{"formula": "ZrGeO4", "sg": "Pmn21", "case": "-1.5% biaxial strain in the (100) plane", "xc": "revPBE", "hole effective mass m_h* harmonically averaged over directions [m_e]": 1.801}
{"formula": "lithium copper iodide Li2CuI3", "sg": "P-3m1", "xc": "PBEsol", "remark": "without LO-TO splitting", "highest Γ-point phonon frequency [1/cm]": 317}
{"formula": "Ta2Se8I", "sg": "I422", "case": "-1.6% biaxial strain in the (001) plane", "xc": "PET-OMat-S (machine-learned potential)", "energy relative to the unstrained structure [meV/atom]": 1.554, "average in-plane stress (σ_xx + σ_yy)/2 (tensile > 0) [GPa]": -0.577}
{"formula": "h-BN", "sg": "P63/mmc", "case": "biaxial ε_∥ = +2%, (0001) plane", "measured": "unstrained BN (hexagonal (h-BN), P63/mmc): band gap 5.8 eV (reflection)", "xc": "rev-vdW-DF2", "calculated bandgap [eV]": 3.33}
{"formula": "Ta3NbN4O4", "sg": "Cm", "case": "+1% biaxial strain in the (001) plane", "xc": "MACE-MPA-0 (machine-learned potential)", "average volume per atom [Å³ per atom]": 14.1}
{"formula": "KLaNbRuO6", "sg": "F-43m", "xc": "PBEsol", "E_form [eV atom⁻¹]": -2.42}
{"formula": "rhombohedral AgBiSe2", "measured": "AgBiSe2 (P-3m1): band gap 0.6 eV (at an unstated temperature)", "xc": "MS2", "calculated bandgap [eV]": 0.20}
{"formula": "In4NP2As", "sg": "R3m", "xc": "r2SCAN", "average volume per atom [Å³ per atom]": 23.7}
{"formula": "tantalum vanadium selenide Ta3VSe10", "sg": "Amm2", "case": "under 0.5 GPa", "xc": "revPBE", "calculated bandgap [eV]": 0.26}
{"formula": "Ag3NO4", "sg": "P-43n", "xc": "MACE-MPA-0 (machine-learned potential)", "remark": "without LO-TO splitting", "highest Γ-point phonon frequency [1/cm]": 677}
{"formula": "ordered CuGa1.5Al1.5", "sg": "P-4m2", "case": "in the unit cell of Ag2Ga3Al3", "xc": "PBEsol", "DOS within ~0.2 eV of E_F [states/eV per atom]": 0.371}
{"formula": "Bi2S3", "sg": "R-3m", "case": "+1% uniaxial strain along [11-20]", "xc": "PBE+D3(BJ)", "energy relative to the unstrained structure [meV/atom]": 0.509, "σ (uniaxial, tension positive) [GPa]": 0.700}
{"formula": "ordered Sn0.5Si0.25Ge0.25O2", "sg": "Pmmm", "xc": "PBEsol+D3", "calculated minimum direct band gap [eV]": 0.916}
{"formula": "VNbO4", "sg": "Cmmm", "case": "+2% biaxial strain in the (001) plane", "xc": "MACE-MPA-0 (machine-learned potential)", "energy relative to the unstrained structure [meV/atom]": 7.093, "average in-plane stress (σ_xx + σ_yy)/2 (tensile > 0) [GPa]": 4.848}
{"formula": "ordered Cd0.25Zn0.75S0.5Te0.5", "sg": "Cmm2", "case": "ordered variant in P2", "xc": "PET-MAD-S 1.6 (machine-learned potential)", "energy relative to the Cmm2 ordering [meV/atom]": -0.436}
{"formula": "Al6N5P", "sg": "P3m1", "xc": "PET-OMat-S (machine-learned potential)", "G_VRH [GPa]": 90.35, "Hill-averaged Young's modulus [GPa]": 226.6, "C11 [GPa]": 263.8, "C12 [GPa]": 81.81, "C13 [GPa]": 96.10, "C33 [GPa]": 311.4}
{"formula": "TiSiC2", "sg": "R3m", "case": "+1.6% uniaxial strain along [0001]", "xc": "PBEsol", "average volume per atom [Å³ per atom]": 11.7}
{"formula": "KLaTe2", "sg": "R-3m", "case": "-3% uniaxial strain along [1-100]", "xc": "PBEsol", "remark": "without LO-TO splitting", "highest Γ-point phonon frequency [1/cm]": 151}
{"formula": "lead neodymium vanadium oxide PbNdV2O5", "sg": "P4/mmm", "xc": "SCAN", "DOS within ~0.2 eV of E_F [states/eV per atom]": 0.833, "spin polarization near the Fermi level [%]": 86.83, "highest spin moment of any atom [μB]": 2.825}
{"formula": "Al3Sb2P", "sg": "I-4m2", "xc": "PBE", "bulk modulus K [GPa]": 58}
{"formula": "AgGaSSe", "sg": "C2", "case": "C2 order", "xc": "AM05", "m_e* [m_e]": 0.08}
{"formula": "rock-salt TiN", "sg": "Fm-3m", "measured": "shear modulus 173 GPa (Brillouin scattering), Young's modulus 440 GPa, C11 625 GPa (cubic), C12 171 GPa (cubic)", "xc": "PBEsol", "DOS within ~0.2 eV of E_F [states/eV per atom]": 0.401, "average Fermi velocity [10⁵ m/s]": 7.314, "G_VRH [GPa]": 201.0, "Hill-averaged Young's modulus [GPa]": 493.1, "C11 [GPa]": 641.9, "C12 [GPa]": 130.5}
{"formula": "BaSrZr2Te6", "sg": "P-6m2", "xc": "PBE", "wavenumber of the lowest-lying optical phonon at the Brillouin zone centre (negative if imaginary) [1/cm]": -60.79}
{"formula": "ordered In0.5Al0.25Ga0.25As0.75Sb0.25", "sg": "Amm2", "case": "Amm2 configuration, 50% heteroatomic pairs", "xc": "PET-MAD-S 1.6 (machine-learned potential)", "energy relative to the Pmm2 ordering [meV/atom]": 10.35}